Computed values

Li6MoO6 in R-3
functional: HSE06
computed minimum direct band gap: 4.269 eV
mh* (harmonic average over directions): 2.198 mₑ
VRH shear modulus G: 42.33 GPa
Young's modulus (Voigt–Reuss–Hill average): 105.6 GPa
C11: 151.5 GPa
C12: 48.38 GPa

LaMg2O6Ta in R-3, +1% uniaxial deformation along [11-20]
functional: HSE06
computed minimum direct band gap: 5.876 eV
energy difference ΔE with respect to the unstrained lattice: 0.831 meV/atom
stress along the uniaxial loading direction (positive for tension): 2.273 GPa

C6H18Cl4P2Si in P21/c, under 2 GPa
functional: PBEsol+D3
computed minimum direct band gap: 4.332 eV

calcium ferrite-type CaAl2O4, under 4 GPa
functional: r2SCAN
computed minimum direct band gap: 5.461 eV

C2O6S2Sb2 in C2/c, under 6 GPa
functional: HSE12s
computed minimum direct band gap: 2.439 eV

magnesium germanium phosphide in I-42d, +3% equibiaxial strain in (001), other strain components zero
functional: PBEsol
computed minimum direct band gap: 1.293 eV
experiment: unstrained MgGeP2 (sphalerite, F-43m): band gap = 2.0 eV

As2Ga3P in I-4m2
functional: HSE06
computed minimum direct band gap: 1.812 eV

BCdLiN2 in I-4m2, lattice fixed to that of LiMgBN2
functional: TASK
computed minimum direct band gap: 4.384 eV

MgTe2Zn in Pmn21, +2% uniaxial deformation along [100]
functional: PBEsol
computed minimum direct band gap: 1.624 eV

C2H4N2Se2 in P21/c, lattice fixed to that of C2H4N2S2
functional: HSE06+D3
computed minimum direct band gap: 2.741 eV

BaO4Sr in C2/m, under 12 GPa
functional: GW (G0W0@HSE06)
computed minimum direct band gap: 5.055 eV
median optical excitation energy: 13.14 eV

corundum-type Mg4O9Ta2, under 12 GPa
functional: HSE06
computed minimum direct band gap: 5.997 eV

Hg5MgSeTe5 in P3m1
functional: HSE06
computed minimum direct band gap: 0.195 eV

Br2ISi in C2/m
functional: PBEsol+D3(BJ)
computed minimum direct band gap: 3.533 eV

Pb5S2Se2Te in Immm, lattice fixed to that of Ba5Se2S2Te
functional: r2SCAN
computed minimum direct band gap: 0.905 eV

C28H24N2O4Se4 in P-1
functional: LDA
computed minimum direct band gap: 1.217 eV

CdPb2S3 in I4/mmm, biaxially strained by +1.5% in the (110) plane
functional: DSH
computed minimum direct band gap: 1.666 eV

cadmium titanate in P-1, lattice fixed to that of CuTiO3
functional: r2SCAN
computed minimum direct band gap: 3.424 eV
experiment: unstrained CdTiO3 (Pnma): band gap = 2.8 eV (powder, diffuse reflectance)

Cd2MgO5Zn2 in Cm
functional: HSE06
computed minimum direct band gap: 1.940 eV
mh* (harmonic average over directions): 0.729 mₑ

C7H5NO5 in P-1, +0.75% biaxial strain in the (001) plane
functional: r²SCAN+D3(BJ)-ATM
computed minimum direct band gap: 2.792 eV

PtS6SnTi in R3
functional: HSE06+D3
computed minimum direct band gap: 1.841 eV
mh* (harmonic average over directions): 1.005 mₑ

Br2NaO4Sb3 in Amm2
functional: rSCAN
computed minimum direct band gap: 2.882 eV

Bi4SSeTe4 in P2/m, -1.5% uniaxial deformation along [010]
functional: optB88-vdW
computed minimum direct band gap: 0.415 eV

gallium oxide in P63/mmc
functional: HSE06
computed minimum direct band gap: 3.937 eV
VRH shear modulus G: 85.64 GPa
Young's modulus (Voigt–Reuss–Hill average): 227.0 GPa
C11: 345.9 GPa
C12: 233.7 GPa
C13: 115.0 GPa
experiment: Ga2O3 (β, C2/m): smallest direct gap = 4.9 eV (ARPES), shear modulus = 88 GPa (298 K, Voigt average of measured single-crystal stiffnesses), Young's modulus = 228 GPa (298 K, Voigt average of measured single-crystal stiffnesses)

HgPb5Se6 in C2/m, biaxially strained by -1.5% in the (001) plane
functional: HSE06
computed minimum direct band gap: 1.184 eV
energy difference ΔE with respect to the unstrained lattice: 2.979 meV/atom
half-trace of the in-plane stress tensor (compression negative): -1.049 GPa

Ba2Cu2La2S3Se3 in Pm, biaxially strained by +1.5% in the (001) plane
functional: HSE06
computed minimum direct band gap: 1.870 eV
energy difference ΔE with respect to the unstrained lattice: 3.654 meV/atom
half-trace of the in-plane stress tensor (compression negative): 1.337 GPa

Ba4HgPb2 in R-3m, lattice fixed to that of Sr4HgPb2
functional: r2SCAN
computed minimum direct band gap: 0.482 eV

Cl6InLu in C2/c
functional: HSE06+D3(BJ)
computed minimum direct band gap: 5.021 eV

InSc4N5 in I4/m, +1.5% biaxial strain in the (001) plane
functional: PBE0
computed minimum direct band gap: 3.295 eV

Al3As3InSb in P3m1, biaxially strained by +1% in the (0001) plane
functional: r2SCAN
computed minimum direct band gap: 0.846 eV

zirconium diselenide in R-3m, lattice fixed to that of SnSe2
functional: HSEsol
computed minimum direct band gap: 1.815 eV
experiment: unstrained ZrSe2 (P-3m1): smallest direct gap = 1.61 eV

Hg3SSe5Zn3 in P3m1, biaxially strained by +3.6% in the (0001) plane
functional: HSE06
computed minimum direct band gap: 0.647 eV